Calculated properties

DFT-PBE predicts that ordered Ba0.5Sr0.5Ga4 (space group C2/m) ([100] axis strained uniaxially by +2%) has an average DOS within approximately ±0.2 eV of the Fermi level of 0.249 states/eV per atom, a total energy per atom referenced to zero strain of 1.395 meV/atom and a longitudinal stress in uniaxial tension (+) or compression (−) of 0.957 GPa.
DFT (LDA) predicts that In2Sb2SeTe5 (space group Cm) has an average DOS within approximately ±0.2 eV of the Fermi level of 0.256 states/eV per atom.
PBE+D3(BJ) predicts that HfTe2 (space group P-3m1) (under 8 GPa) has an average DOS within approximately ±0.2 eV of the Fermi level of 0.341 states/eV per atom, an average band velocity magnitude at E_F of 6.560 10⁵ m/s, a ħω_p (directional average) of 4.226 eV, a Drude plasma frequency for light polarized in the basal plane of 4.790 eV, an intraband plasma energy for polarisation parallel to the c axis of 2.774 eV and a product of resistivity and electron mean free path, averaged over directions of 20.26 10⁻¹⁶ Ω m².
DFT-PBEsol predicts that GdYAs2 (space group R-3m) has an average DOS within approximately ±0.2 eV of the Fermi level of 0.112 states/eV per atom, a DOS spin polarization near E_F of 19.51 % and a largest atomic spin magnetic moment of 6.956 μB.
DFT-PBE predicts that Cu2Se (space group F-43m) (remark: doubtful) has an average DOS within approximately ±0.2 eV of the Fermi level of 0.131 states/eV per atom.
WC gives MoHfSiN (space group R3m) an average DOS within approximately ±0.2 eV of the Fermi level of 0.742 states/eV per atom and an average band velocity magnitude at E_F of 3.106 10⁵ m/s.
WC gives AuCuGe2 (space group P-3m1) an average DOS within approximately ±0.2 eV of the Fermi level of 0.351 states/eV per atom and an average band velocity magnitude at E_F of 10.07 10⁵ m/s.
DFT-r2SCAN predicts that FePt (space group Pm-3m) (fixed FeCo cell) has an average DOS within approximately ±0.2 eV of the Fermi level of 0.893 states/eV per atom, an average band velocity magnitude at E_F of 4.436 10⁵ m/s, a DOS spin polarization near E_F of -79.29 % and a largest atomic spin magnetic moment of 2.909 μB. Experiment gives unstrained FePt (P4/mmm) an ordered moment of 2.8 μB (for Fe).
AM05 predicts that rock-salt TiN (space group Fm-3m) (-1.5% (001) biaxial strain) has an average DOS within approximately ±0.2 eV of the Fermi level of 0.388 states/eV per atom, an average band velocity magnitude at E_F of 7.549 10⁵ m/s, a total energy per atom referenced to zero strain of 9.192 meV/atom and a mean biaxial stress (tension positive) of -11.34 GPa.
DFT-PBE gives Hf2NbN3 (space group P-3m1) an average DOS within approximately ±0.2 eV of the Fermi level of 0.324 states/eV per atom, a ħω_p (directional average) of 7.985 eV, a Drude plasma frequency for light polarized in the basal plane of 8.438 eV, an intraband plasma energy for polarisation parallel to the c axis of 6.992 eV, a product of resistivity and electron mean free path, averaged over directions of 7.163 10⁻¹⁶ Ω m² and a ρλ perpendicular to the c-axis of 6.307 10⁻¹⁶ Ω m².
DFT-PBE predicts that a sheet of TiOCl has an average DOS within approximately ±0.2 eV of the Fermi level of 0.554 states/eV per atom.
DFT (LDA) predicts that Mo3Ru3P2 (space group Pm) (under 2 GPa) has an average DOS within approximately ±0.2 eV of the Fermi level of 0.770 states/eV per atom.
DFT-r2SCAN predicts that Zr2MoRu3Si3 (space group Amm2) (-2% uniaxial strain along [100]) has an average DOS within approximately ±0.2 eV of the Fermi level of 0.571 states/eV per atom, a total energy per atom referenced to zero strain of 2.876 meV/atom and a longitudinal stress in uniaxial tension (+) or compression (−) of -2.955 GPa.
rev-vdW-DF2 gives HfReS2Se2 (space group P3m1) (on the lattice of MoReS2Se2) an average DOS within approximately ±0.2 eV of the Fermi level of 0.850 states/eV per atom.
DFT-PBE predicts that BaRhAgAs2 (space group I-4m2) has an average DOS within approximately ±0.2 eV of the Fermi level of 0.735 states/eV per atom.
DFT (LDA) gives AgCu2Al (space group R3m) an average DOS within approximately ±0.2 eV of the Fermi level of 0.272 states/eV per atom.